First-principles data

According to rigid-ion Morse (force field), ScZnAlO4 [R3m, No. 160] (+1% biaxial strain in the (0001) plane) has a lowest optical phonon at the zone centre (negative if imaginary) of 132.6 cm⁻¹.
According to r2SCAN, Co2PdSi6 [P-3m1, No. 164] has a volume of 13.5 Å³ per atom.
According to LDA, GeZnO2 [P-4m2, No. 115] (remark: doubtful: it includes the strain energy of another functional's geometry) has a formation energy of -1.17 eV per atom.
At the LDA level, WPCl [P-6m2, No. 187] shows a density of states within about 0.2 eV of the Fermi level of 0.656 states/eV per atom.
At the PBEsol level, Ge2SeTe [Cm, No. 8] shows a volume of 24.0 Å³ per atom.
According to GFN1-xTB (tight binding), SnBi4Te7 [P-3m1, No. 164] has a volume of 29.4 Å³ per atom.
At the r2SCAN level, HfTiZr2O8 [I-42m, No. 121] (+0.75% biaxial strain in the (001) plane) shows a calculated smallest direct gap of 4.011 eV.
According to GW (G0W0 from PBE), cubic PbTiO3 [Pm-3m] (started as Pm-3m) has a calculated smallest direct gap of 3.062 eV.
At the r2SCAN level, LiCuFeO2 [Pnma, No. 62] shows a largest spin moment on one atom of 3.610 μB.
According to r2SCAN, TiSiC2 [Cm] (+1.6% biaxial strain in the (001) plane) has a hole mass (harmonic mean over directions) of 0.947 m_e.
At the PBEsol level, SnSiC2 [R3m] (remark: without LO-TO splitting) shows a highest zone-center phonon of 806 cm⁻¹.
According to HSE06, AuBiTe2 [P3m1, No. 156] has a calculated band gap of 0.00 eV.
According to rigid-ion Morse (force field), chromium sesquioxide [R-3c, No. 167] (+0.75% uniaxial strain along [11-20]) has an energy relative to the unstrained cell of 0.497 meV/atom and a uniaxial stress, positive in tension of 2.176 GPa.
At the PBEsol level, ScInO3 [R32, No. 155] (+1% uniaxial strain along [1-100]) shows a calculated smallest direct gap of 3.062 eV.
According to PBEsol, Fe3Pt2Ni3 [P-4m2, No. 115] (remark: doubtful: it includes the strain energy of another functional's geometry) has a formation energy of -0.11 eV per atom.
At the MACE-MPA-0 (machine-learned potential) level, Ni3Al7 [Im-3m] shows a lowest optical phonon at the zone centre (negative if imaginary) of 57.58 cm⁻¹.
At the MS2 level, SnGe2SiO8 [C2/m, No. 12] (+1% biaxial strain in the (001) plane, other dimensions held) shows a calculated smallest direct gap of 1.910 eV.
At the SevenNet-0 (machine-learned potential) level, HfTi2GeO8 [Cm, No. 8] shows a formation energy of -2.81 eV per atom.
According to HSE06, LiPSe2 [Cm] has a calculated band gap of 0.53 eV.
At the AM05 level, NbVN2 [Pmm2, No. 25] (+1.6% biaxial strain in the (001) plane, other dimensions held) shows a density of states within about 0.2 eV of the Fermi level of 0.133 states/eV per atom.
According to PBE, AuBiNb2O6 [Pmm2] has a calculated band gap of 0.78 eV.
At the optB88-vdW level, Hg2STe [R3m, No. 160] (+0.75% uniaxial strain along [11-20]) shows a density of states within about 0.2 eV of the Fermi level of 0.088 states/eV per atom, an energy relative to the unstrained cell of 0.141 meV/atom and a uniaxial stress, positive in tension of 0.209 GPa.
According to PET-OMat-S (machine-learned potential), Cd3Zn3S5Se [P3m1, No. 156] has a lowest optical phonon at the zone centre (negative if imaginary) of 28.85 cm⁻¹.
At the PBEsol level, W3MoS8 [P-6m2, No. 187] shows a calculated smallest direct gap of 1.395 eV. Experiment gives Mo0.25W0.75S2 (alloy, P63/mmc) a band gap of 2.27 eV (1 layer, 300 K, scanning tunnelling spectroscopy).